Calculated properties

Formula; Symmetry; System; Method; Remark; Cell volume per atom [Å³/atom]; measured
ZrNiAl-type HfRuP; -; -1% (11-20) biaxial strain; DFT-PBEsol; -; 14.4; -
BaSrZr2O6; P4/mmm; -; DFT (LDA); -; 14.1; -
beta-gallium oxide; C2/m, no. 12; +1% (100) biaxial strain; PET-OMat-S (machine-learned potential); -; 11.1; unstrained Ga2O3 (C2/m): volume = 10.44 Å³/atom (273 K, diffraction)
CaNi₈Si₃; C2/c, no. 15; -; DFT-PBE; -; 12.3; -
MoSn₂Se₆; C2/m, no. 12; -; rev-vdW-DF2; -; 24.3; -
Nb₃MoO₈; C222, no. 21; under uniaxial strain of -1.5% in the [001] direction; DFT-PBEsol; -; 11.4; -
ordered RbCuCl₁.₅Br₁.₅; Cm, no. 8; -; DFT-PBEsol; -; 25.7; -
Br₂Cl₃F₃; Cm, no. 8; under uniaxial strain of -1.2% in the [010] direction; PET-MAD-S 1.6+D3(BJ) (machine-learned potential); -; 20.7; -
Ta₂NbCo₉; P4/mmm, no. 123; under 5 GPa; MACE-MPA-0 (machine-learned potential); -; 11.9; -
PrV4P12; Immm; -; DFT-PBE; -; 16.7; -
zinc-blende cadmium sulfide; F-43m, no. 216; -2% (001) biaxial strain; Stillinger-Weber (force field); -; 24.2; unstrained CdS (F-43m): volume = 24.81 Å³/atom (diffraction)
LuGaO₃; P6₃/mmc, no. 194; +0.5% (0001) biaxial strain; TPSS; doubtful; 12.0; -
manganese tungstate; Cmmm, no. 65; ferromagnetic (110) sheets with alternating magnetization; DFT-PBEsol; -; 10.6; MnWO4 (P2/c): volume = 11.50 Å³/atom (diffraction)
zinc-blende mercury selenide; F-43m, no. 216; +1.5% (001) biaxial strain; DFT-PBE; -; 31.3; unstrained HgSe (F-43m): volume = 27.98 Å³/atom (diffraction)
SnOS; P213; -; PET-OMat-S+D3(BJ) (machine-learned potential); -; 15.8; -
fluorite-type strontium chloride; -; +1% (001) biaxial strain; CHGNet 0.3.0 (machine-learned potential); -; 29.3; unstrained SrCl2 (Fm-3m): volume = 28.30 Å³/atom (diffraction)
Ni₃SO₆; R-3, no. 148; -; PBE+U; -; 9.6; -
Nb₅TiN₆; P-3m1, no. 164; -; DFT-PBE; -; 10.6; -
Sn₂SiC; R3m, no. 160; under 4 GPa; DFT (LDA); -; 18.1; -
ordered Rb₀.₅K₀.₅AsF₆; P-1, no. 2; -1.6% (001) biaxial strain; DFT-PBEsol; -; 14.8; -
Nb2C; P-3m1; -; DFT-PBE; -; 14.1; -
WHf2SiO8; Pm; at 4.5 GPa; vdW-DF-C09; -; 10.8; -
Al₂GaN₃; P3m1, no. 156; -; DFT-r2SCAN; -; 10.7; -
TiNbO4; P-421m; -; MACE-MPA-0 (machine-learned potential); -; 11.5; -